Simulation summary

At the r2SCAN level, MgBeO2 [P3_121] shows a density of 3.13 g cm⁻³, an energy relative to competing phases of 152 meV/atom and a cohesive energy of the solid of 5.62 eV atom⁻¹.

According to a learned potential, on a structure that the potential relaxed and DFT didn't, BeAlB6 [Imma] has a volume after relaxation with a machine-learning interatomic potential instead of DFT of 8.26 Å3/atom, a MLIP formation energy (MLIP-relaxed structure, no DFT relaxation) of 0.169 eV atom⁻¹ and a MLP-predicted formation energy with respect to competing phases for a structure relaxed by the MLP only, without DFT of 250 meV/atom.

According to r2SCAN, NdCuS2 [P2_1/c] has an atomic volume of 20 Å3/atom. Experiment gives it a volume of 19.83 Å³/atom (diffraction).

According to HSE06, AgGaS2 [Pmc2_1] has a computed E_g^dir of 1.94 eV and a density of 4.61 g cm⁻³. In the lab, AgGaS2 (I-42d) shows a band gap of 2.73 eV (direct). In the lab, AgGaS2 (chalcopyrite, I-42d) shows a density of 4.72 g/cm³ (X-ray).

According to r2SCAN, MoGaB [Pmma] has an atomic volume of 13 Å3/atom.

According to r²SCANh, ZnBe2N2 [P-4m2] has an atomic volume of 8 Å3/atom.

At the vdW-DF3-opt2 level, HgPdI3 [P-1] shows a density of 6.76 g cm⁻³ and an energy relative to competing phases of 64 meV/atom.

At the r2SCAN level, AgAsO3 [C2/m] shows a density of 6.04 g cm⁻³ and a cohesive energy of the solid of 3.81 eV atom⁻¹.

At the HSE06 level, Na3BP2 [C2/c] shows a computed E_g^dir of 2.58 eV.

At the r²SCAN+rVV10 level, RbCrCl3 [P21/c] shows a highest magnetic moment on any atom of 3.38 Bohr magnetons, a J_s of 0.00 T and an energetic preference for ferromagnetism over the lowest-lying alternative ordering of -6.4 meV per magnetic atom.

According to PET-MAD corrected by r²SCAN, by heating in classical dynamics, Sr2LaTa3O11 [Immm] has a T_s (first symmetry-changing transition of the MD-averaged structure, DFT-corrected ML potential) of 112 K.

According to HSE06, NaAg2F6 [P1] has a highest magnetic moment on any atom of 0.54 Bohr magnetons and a J_s of 0.08 T.

According to r2SCAN, LiSr2Ni3 [P63/mmc] (no spin) has an atomic volume of 26 Å3/atom.

According to r²SCAN+D4, Ti3Ir3Bi2Sb [P3m1] has a computed VBM–CBM gap of 1.0 eV.

According to PBE, SmTmO2Cl2 [Pmma] has an E_form of -3.1 eV atom⁻¹.

According to r2SCAN, NiGa3 [Cmcm] has a density of 7.19 g cm⁻³, a cohesive energy of the solid of 3.49 eV atom⁻¹ and a DOS(E_F) of 0.33 per eV per atom.